First-principles data

In experiments on NaF (Fm-3m), the highest zone-centre phonon is 250.5 cm⁻¹. Calculations on sodium fluoride in I4/mmm with rVV10 (remark: doubtful: two programs disagree under rVV10; without LO-TO splitting) yield a maximum zone-center phonon frequency (no LO-TO splitting) of 302 cm⁻¹.

Calculations on tungsten triselenide in Pm-3m (+2.4% biaxial strain parallel to (001), zero out-of-plane strain) with PBEsol (remark: without LO-TO splitting) yield a maximum zone-center phonon frequency (no LO-TO splitting) of 231 cm⁻¹.

As measured, Si (diamond cubic, Fd-3m) has a highest zone-centre phonon of 520.4 cm⁻¹ (Raman spectroscopy). With SCC-DFTB (tight binding), we obtain for BC8 silicon (remark: without LO-TO splitting) a maximum zone-center phonon frequency (no LO-TO splitting) of 461 cm⁻¹.

Calculations on InAl2BN4 in P-42m with PBEsol (remark: without LO-TO splitting) yield a maximum zone-center phonon frequency (no LO-TO splitting) of 731 cm⁻¹.